Calculated properties

vdW-DF-cx gives Rb5Li6B11O22 (C2) a lattice parameter along the a axis of 11.660 Å, a cell length b of 7.163 Å, a lattice constant c of 13.764 Å and a β of 106.69 degrees.
As measured, Cs2AgBiBr6 (Fm-3m) has a highest zone-centre phonon of 177 cm⁻¹ (by Raman spectroscopy, on a single crystal). PET-OMAD, harmonic, on a structure that the potential relaxed and DFT didn't gives Cs2AgBiBr6 (Fm-3m) (remark: without LO-TO splitting) an ω$_{max}$(Γ) of 174 1/cm.
Experimentally, SrCO3 (Pnma) has a formation enthalpy of -1218.4 kJ/mol (298 K). DFT (r2SCAN) gives strontianite (SrCO$_{3}$) a ΔH$_{f}$ of -2.5 eV atom⁻¹.
Measurements on K4Ge(P2S6)2 (C2/c) find a volume of 25.91 Å³/atom (293 K, diffraction). DFT (r2SCAN) predicts that K$_{4}$Ge(P$_{2}$S$_{6}$)$_{2}$ (C2/c, No. 15) has a volume of 27 Å³ per atom.
When Rh2FeSn (I4/mmm) is measured, a = 4.15, c = 6.912 Å (tetragonally distorted Heusler, 293 K). DFT-PBE predicts that Rh2FeSn (I4/mmm) has a lattice constant c of 7.085 Å.
vdW-DF2 gives LuCo$_{3}$ (R$\bar{3}$m, No. 166) a spin contribution to the Lu magnetic moment of 0.17 Bohr magnetons and a spin contribution to the Co magnetic moment of 1.51 Bohr magnetons.
As measured, Na2MnGe2Se6 (I4/mcm) has a volume of 26.19 Å³/atom (153 K, diffraction). vdW-DF-cx predicts that Na$_{2}$MnGe$_{2}$Se$_{6}$ (I4/mcm, No. 140) has a volume of 25 Å³ per atom.
In experiments on Cu2NiSn (Fm-3m), a = 5.984 Å (D0_3). DFT-PBE gives L21 Cu$_{2}$NiSn a lattice parameter along the a axis of 6.078 Å.
In experiments on HoPt3 (Pm-3m), the volume is 16.71 Å³/atom (diffraction). revPBE predicts that HoPt$_{3}$ (Pm$\bar{3}$m, No. 221) has a volume of 18 Å³ per atom.
In the lab, Ca2MgSi2O7 (P-421m) shows a C33 of 151 GPa (295 K, piezoelectric resonance), a C44 of 30 GPa (295 K, piezoelectric resonance) and a C66 of 54 GPa (295 K, piezoelectric resonance). B3LYP predicts that melilite-type Ca$_{2}$MgSi$_{2}$O$_{7}$ has an elastic constant C$_{33}$ of 154 GPa, an elastic constant C$_{44}$ of 20.0 GPa and an elastic constant C$_{66}$ of 64.4 GPa.
HSEsol gives CaFe2O4-type SrIn$_{2}$O$_{4}$ a ΔH$_{f}$ of -2.1 eV atom⁻¹.
In experiments on YbSe (Fm-3m), the volume is 26.09 Å³/atom (diffraction). r2SCAN+rVV10 gives NaCl-type YbSe a volume of 24 Å³ per atom.
DFT (r2SCAN) predicts that cubic Cs$_{2}$SnBr$_{6}$ has a ΔH$_{f}$ of -1.4 eV atom⁻¹.
Measurements on FeWO4 (P2/c) find an ordered moment of 4.75 μB (for Fe, 30 K, neutron powder diffraction). r2SCAN0 predicts that wolframite-type FeWO$_{4}$ has a spin contribution to the Fe magnetic moment of 3.46 Bohr magnetons.
PBE0 gives dysprosium gallium garnet (Dy$_{3}$Ga$_{5}$O$_{12}$) an optical dielectric constant of 3.66.
Measurements on CsF (Fm-3m) find a refractive index of 1.48 (emission peak 390 nm). DFT (r2SCAN) predicts that rock-salt CsF (Fm-3m) (on the r2SCAN+D4 structure) (remark: of the electrons alone, at long wavelengths) has an optical index n of 1.51 and a birefringence of 0.000.
Measurements on CoPdO2 (R-3m) find a = 2.83, c = 17.73 Å (3R delafossite, 300 K). DFT (r2SCAN) gives delafossite CoPdO$_{2}$ (R$\bar{3}$m, No. 166) a lattice parameter along the a axis of 2.825 Å and a lattice constant c of 17.749 Å.
As measured, Tl3AsSe3 (R3m) has a band gap of 1.3 eV. PBE0 gives Tl$_{3}$AsSe$_{3}$ (R3m, No. 160) a theoretical E$_{gap}$ of 2.0 eV.
In experiments on CaS (Fm-3m), the static permittivity is 9.3. PBE+D3 predicts that rocksalt CaS (Fm$\bar{3}$m, No. 225) has an ε(0) of 11.
In experiments on BeBr2 (Ibam), the volume is 26.77 Å³/atom (diffraction). DFT (r2SCAN) gives BeBr2 (Ibam) a volume of 29 Å³ per atom.
MS2 gives YPtSb (F$\bar{4}$3m, No. 216) a ΔH$_{f}$ of -1.2 eV atom⁻¹.
In experiments on CdS (P63mc), the Poisson's ratio is 0.38. In experiments on CdS (hexagonal, P63mc), the shear modulus is 15 GPa (293 K, polycrystal average from single-crystal data) and the Young's modulus is 42 GPa (polycrystal, 293 K). SCAN gives cubic CdS (F$\bar{4}$3m, No. 216) an isotropic modulus of rigidity of 17.7 GPa, an E$_{iso}$ of 48.4 GPa, a Poisson's ratio of a randomly oriented polycrystal of 0.369, an elastic constant C$_{11}$ of 74.2 GPa, an elastic constant C$_{12}$ of 55.2 GPa and an elastic constant C$_{13}$ of 55.2 GPa.
Experiment gives Th3N4 (R-3m) a formation enthalpy of -1.91 eV/atom (298 K, direct measurement of the heat of formation). MACE-MPA-0 (a learned potential that was trained on PBE), at its own relaxed structure and not DFT's gives Th$_{3}$N$_{4}$ (R$\bar{3}$m, No. 166) a ΔH$_{f}$ of -1.6 eV atom⁻¹.
r2SCAN+rVV10 gives beta-Ag$_{2}$MoO$_{4}$ (remark: the highest of several) a LO(Γ) frequency of 865 1/cm.
Experiment gives As2S3 (P21/c) a volume of 23.38 Å³/atom (diffraction). r2SCAN+D3 predicts that orpiment (As2S3) (P21/c) has a volume of 24 Å³ per atom.
Experimentally, Ti2Ga (P63/mmc) has a = 4.514 Å (B8_2 (Ni2In type)). DFT (LDA) gives Ti2Ga (P63/mmc) a lattice parameter along the a axis of 4.430 Å and a lattice constant c of 5.308 Å.
BEEF-vdW gives W$_{5}$B$_{21}$ (P6$_{3}$/m, No. 176) a ΔH$_{f}$ of -0.2 eV atom⁻¹.
Experimentally, CsAuCl3 (I4/mmm) has a volume of 30.49 Å³/atom (diffraction). revPBE predicts that tetragonal CsAuCl3 perovskite (I4/mmm) has a volume of 38 Å³ per atom.
G0W0 and the Bethe-Salpeter equation, for the lowest exciton, which may be dark or indirect gives KZn4(BO3)3 (P2/c) (on the r2SCAN structure) a theoretical optical band gap energy of 5.20 eV.
HSE06+D3 gives HfAu$_{2}$ (I4/mmm, No. 139) a volume of 18 Å³ per atom.
When Cr (Im-3m) is measured, the shear modulus is 115.4 GPa, the Young's modulus is 289 GPa (293 K), the Poisson's ratio is 0.209 (polycrystal), the C11 is 350 GPa (bcc, single crystal, 298 K) and the C12 is 66 GPa (single crystal). rev-vdW-DF2 predicts that bcc Cr has an isotropic modulus of rigidity of 130 GPa, an E$_{iso}$ of 325 GPa, a Poisson's ratio of a randomly oriented polycrystal of 0.250, an elastic constant C$_{11}$ of 477 GPa, an elastic constant C$_{12}$ of 87.2 GPa and an elastic constant C$_{13}$ of 87.2 GPa.
In experiments on S (Fddd), the cohesive energy is 2.85 eV per atom (0 K). DFT (r2SCAN) predicts that rhombohedral S (R$\bar{3}$, No. 148) has a cohesive energy E$_{coh}$ of 2.90 eV atom⁻¹.